DFT results

1. AgCuIn4 (I422): PET-OMat-S (machine-learned potential) C11 64.35 GPa, C12 41.78 GPa, C13 49.37 GPa, C33 68.70 GPa, C44 -3.92 GPa
2. TiPtSe4 (P2/m): LDA (remark: doubtful) D(E) averaged from about 0.2 eV below to about 0.2 eV above EF 0.307 states/eV per atom
3. rhombohedral BTO: PBE lowest ω_opt(Γ) (< 0 if imaginary) 155.3 cm^-1, average high-frequency dielectric constant 5.505, direction-averaged n(0) 2.346, Δn (ne − no) -0.144 [expt.: BaTiO3 (P4mm): electronic permittivity 5.8 (from n squared), size of the birefringence 0.064 (single crystal, at 600 nm); BaTiO3 (perovskite, P4mm): refractive index 2.4]
4. gallium antimonide (P4/mmm, #123), on the lattice of AlSb: PBE D(E) averaged from about 0.2 eV below to about 0.2 eV above EF 0.516 states/eV per atom, ⟨vF⟩ 13.10 10⁵ m/s
5. chromium iron silicide Cr9FeSi6 (I4/m, #87): PBE total magnetic moment per atom 0.65 μB/atom
6. ordered Sn0.5Ge0.5 (R-3m, #166): PBE D(E) averaged from about 0.2 eV below to about 0.2 eV above EF 0.174 states/eV per atom, ⟨vF⟩ 5.213 10⁵ m/s
7. intermetallic NbCuCo2 (P4/mmm, #123): PBE (remark: without LO-TO splitting) ω_max(Γ) 263 cm^-1
8. cobalt manganese telluride CoMn3Te4 (P-3m1, #164): PBEsol (remark: not the ground state) heat of formation -0.04 eV atom⁻¹
9. BaCu2SnSe4 (Ama2), -3% biaxial strain in the (001) plane: MACE-MPA-0 (machine-learned potential) atomic volume 26.3 Å^3/atom [expt.: unstrained BaCu2SnSe4 (Ama2): volume 26.37 Å³/atom (298 K, diffraction)]
10. Mn2O8SSe (Amm2, #38), +2% biaxial strain in the (001) plane, other dimensions held: r²SCAN (remark: doubtful) strain energy 4.384 meV per atom
11. Ge2SnTe3 (P1, #1), P1 order with 50% unlike pairs: HSE06 calculated band gap Eg 0.43 eV
12. tetragonal perovskite PTO: PBEsol0 calculated minimum direct band gap 4.315 eV
13. silver indium selenide (I4_1/amd, #141): r²SCAN atomic volume 22.6 Å^3/atom [expt.: AgInSe2 (I-42d): volume 27.27 Å³/atom (diffraction)]
14. ordered Sn0.5Ge0.5S (Pmn2_1, #31), +1.5% shear strain between [001] and [010]: LDA (remark: doubtful: the k-points may have missed a band edge, or a crossing of bands) me* 0.24 m_e
15. InB5P6 (Cm): r²SCAN (remark: doubtful: it includes the strain energy of another functional's geometry) heat of formation -0.19 eV atom⁻¹
16. cesium rubidium zirconium fluoride CsRbZrF6 (P-3m1, #164), -0.75% uniaxial strain along [1-100]: r²SCAN average strain perpendicular to the loading direction 0.258 %
17. epsilon-iron: MEAM (force field) atomic volume 11.8 Å^3/atom [expt.: Fe (Im-3m): volume 11.64 Å³/atom (10 K, diffraction)]
18. intermetallic Fe3CoNi8 (P2/m, #10): PBE (remark: without LO-TO splitting) ω_max(Γ) 275 cm^-1
19. yttrium scandium nitride YScN2 (P4/mmm, #123), +1.6% uniaxial strain along [110]: PBE average strain perpendicular to the loading direction -0.323 %
20. B1 beryllium selenide: TASK calculated band gap Eg 1.07 eV [expt.: BeSe (F-43m): band gap 4.2 eV]
21. lithium cuprate (C2/c, #15), -1% uniaxial strain along [100]: SevenNet-0 (machine-learned potential) strain energy 0.279 meV per atom, uniaxial tensile stress (negative in compression) -0.839 GPa
22. CCr3N3Ta (P3m1, #156): SCAN calculated band gap Eg 0.00 eV
23. Bi2Sb4Se3Te6, nanosheet: HSE06 CBM depth below vacuum 4.37 eV
24. barium tin lead oxide Ba2SnPbO6 (P4/mmm, #123): r²SCAN theoretical density 7.713 g/cc, ⟨dNN⟩ 2.255 Å, a-axis lattice constant 4.214 Å, c lattice constant 8.444 Å, mean bond length between the Pb site and its 4 nearest neighbours 2.107 Å
25. yttrium gallium nitride YGaN2 (I4_1/amd, #141): PBE atomic volume 12.7 Å^3/atom
26. intermetallic Mg7La (P4/mmm, #123), +2% biaxial strain in the (001) plane, other dimensions held: PBE+SOC (remark: doubtful: it includes the strain energy of another functional's geometry) strain energy -0.094 meV per atom
27. TiHfCN (P4/mmm), +0.75% biaxial strain in the (001) plane: WC D(E) averaged from about 0.2 eV below to about 0.2 eV above EF 0.288 states/eV per atom, ⟨vF⟩ 6.799 10⁵ m/s, strain energy 2.314 meV per atom, mean in-plane stress (negative in compression) 4.956 GPa
28. CN4V4W (P3m1, #156): PBEsol D(E) averaged from about 0.2 eV below to about 0.2 eV above EF 0.308 states/eV per atom
29. C2GeLa6Zn (P4/mmm, #123): SevenNet-l3i5 (machine-learned potential) lowest ω_opt(Γ) (< 0 if imaginary) -72.01 cm^-1
30. ReSTe (R3m), -1% biaxial strain in the (0001) plane: r²SCAN+D3(BJ) a-axis lattice constant 3.246 Å, c lattice constant 20.15 Å, theoretical density 9.368 g/cc, ⟨dNN⟩ 2.493 Å, shortest Re–X distance (X in the first shell) 2.353 Å, maximum first-shell Re–neighbour separation r_max 2.353 Å
31. ordered InSe0.75S0.25 (P3m1, #156): r²SCAN+D4 (remark: doubtful: it includes the strain energy of another functional's geometry) heat of formation -0.68 eV atom⁻¹
32. Heusler AlRu2Ti: LDA a-axis lattice constant 5.984 Å, theoretical density 8.587 g/cc, ⟨dNN⟩ 2.591 Å